Calculated properties

Y5GaSe4 (space group I4/m)
functional: r²SCAN
enthalpy of formation: -1.83 eV per atom

In3AsSe6 (space group P21/m), no spin
functional: r²SCAN+rVV10
average volume per atom: 25.1 Å^3/atom

monoclinic CrSi31O64 (space group C2)
functional: r²SCAN
enthalpy of formation: -2.98 eV per atom

BaSr3Ti4O12 (space group P4/mmm)
functional: HSE
mass per unit volume: 5.42 g/cm3
energy relative to the most stable decomposition products: 4 meV/atom

La3SnN (space group Pm-3m)
functional: r²SCAN, harmonic
r2SCAN-calculated lowest optical vibrational frequency at Γ (minus sign for imaginary modes): 91 cm⁻¹
highest q = 0 phonon frequency from the analytic part of the r2SCAN dynamical matrix: 305 cm⁻¹
lowest cell-doubling phonon frequency (r2SCAN, negative if imaginary): 32 cm⁻¹
largest imaginary phonon frequency (r2SCAN, given as negative, 0 if none): 0 cm⁻¹
max. phonon freq. (r2SCAN): 337 cm⁻¹
average phonon frequency (r2SCAN): 132 cm⁻¹

tetragonal TaMn2Pt9 (112) surface (space group P4/mmm)
functional: r²SCAN
surface energy per unit area: 2.06 J m-2

cubic BaFeO3 (space group Pm-3m)
functional: r²SCAN
maximum on-site magnetic moment: 3.29 μ_B
μ_0M_s: 0.76 T
spin polarization ratio at the Fermi energy (absolute value): 98 %
energy change from FM to the most stable non-FM ordering: 14 meV per magnetic atom
observed: saturation moment per atom 0.7 μB (cubic perovskite, powder, in a saturating field, magnetisation)

rhombohedral NaTbSe2 (space group R-3m)
functional: rev-vdW-DF2
remark: 4f moments left out
magnetic moment: 0.00 μB/atom

monoclinic SrNiZn (space group C2/m)
functional: r²SCAN
average volume per atom: 21.5 Å^3/atom

triclinic SrFe2(P2O7)2 (112) surface (space group P-1)
functional: r²SCAN+U+rVV10
ionization potential (IP): 7.81 eV

monoclinic Zr36Be (space group C2), non-spin-polarized
functional: r²SCAN
average volume per atom: 23.2 Å^3/atom

tetragonal Ag2CuPTe4 (space group I-4)
functional: r²SCAN+rVV10
average volume per atom: 28.2 Å^3/atom

tetragonal Tm2MgGe2 (space group P4/mbm)
functional: r²SCAN
average volume per atom: 21.3 Å^3/atom

cubic Zr3Hg (211) surface (space group Pm-3n)
functional: the study of adsorption in BEEF-vdW (on RPBE's structures)
BEEF-vdW ensemble spread of the H* binding energy: 0.08 eV

monoclinic Nb2PdTe6 (space group C2/m)
functional: r²SCAN+rVV10
mass per unit volume: 7.15 g/cm3
energy relative to the most stable decomposition products: 9 meV/atom
cohesive energy Ec: 4.14 eV per atom
density of states at the Fermi level: 0.25 per eV per atom

Fe9Co7 (space group Pm-3m), interstitial Zn
functional: r²SCAN
insertion voltage for a single Zn atom: -3.12 V
effective volume of one added zinc atom: 21.6 Å3
change in total cell magnetisation on addition of one zinc atom: -1.29 μ_B